crystal & symmetry & system & theory & remark & result & measured \\
\hline
Au3Bi & Pmmn & (100) surface, 4.6 Å film & PBEsol & doubtful & electronic DOS in a window of about ±0.2 eV centered on the Fermi energy 0.314 states/eV per atom & - \\
ZB gallium monoarsenide (110) surface & - & thickness t = 12.2 Å & LDA & - & calculated smallest valence-to-conduction band gap at the same k-point 1.015 eV & bulk GaAs (zincblende, F-43m): band gap = 1.43 eV \\
FeB-type YPt & Pnma & - & PW91 & - & enthalpy of formation -1.30 eV/atom & formation enthalpy = -208 kJ/mol, or -1.078 eV/atom (powder, direct synthesis calorimetry at 1473 K) \\
LaRuSi3 & I4mm & - & PET-OMAD-S (machine-learned potential) & - & mean atomic volume 17.6 Å³ per atom & - \\
Ta2AsP & Imm2 & (010) surface, 10.1 Å film & r²SCAN & - & calculated bandgap 0.00 eV & - \\
B3 aluminium arsenide & - & Te atom occupying an As lattice site, 1/16 substitution & PET-OMat-S (machine-learned potential) & - & ΔE$_{sub}$ 0.53 eV & - \\
Cl$_2$HfN$_2$Zr & R3m & sheet, number of layers: 1 & PBE+D3(BJ) & - & average nearest-neighbor distance 2.327 angstrom; distance between the outermost atomic planes 6.234 angstrom; a-axis lattice constant 3.582 angstrom & - \\
eta-AuSn$_4$ & Ccce & - & PBE & - & enthalpy of formation -0.07 eV/atom & AuSn4 (phase not stated): formation enthalpy = -9.25 kcal/mol (298.15 K) \\
In4Sb3As & P-43m & neutral Cu interstitial, 32-atom cell & PBEsol & - & max. displacement of host atoms 0.060 angstrom & - \\
AgAuSSe (11$\bar{2}$0) surface & R3m & thickness t = 8.0 Å & LDA & - & electronic DOS in a window of about ±0.2 eV centered on the Fermi energy 0.514 states/eV per atom & - \\
In$_2$Zn (101) surface & I4/mcm & thickness t = 10.5 Å & PBEsol & - & electronic DOS in a window of about ±0.2 eV centered on the Fermi energy 0.447 states/eV per atom & - \\
ordered Zn$_{0.5}$Cd$_{0.5}$Se & R3m & - & PBE & - & calculated width of the largest electronic gap close to E$_F$ 0.737 eV; calculated ε(lowest unoccupied) − ε(highest occupied) 0.737 eV & Zn0.5Cd0.5Se (alloy, F-43m): band gap = 2.1 eV (experimental value quoted from Adachi's 2009 compilation) \\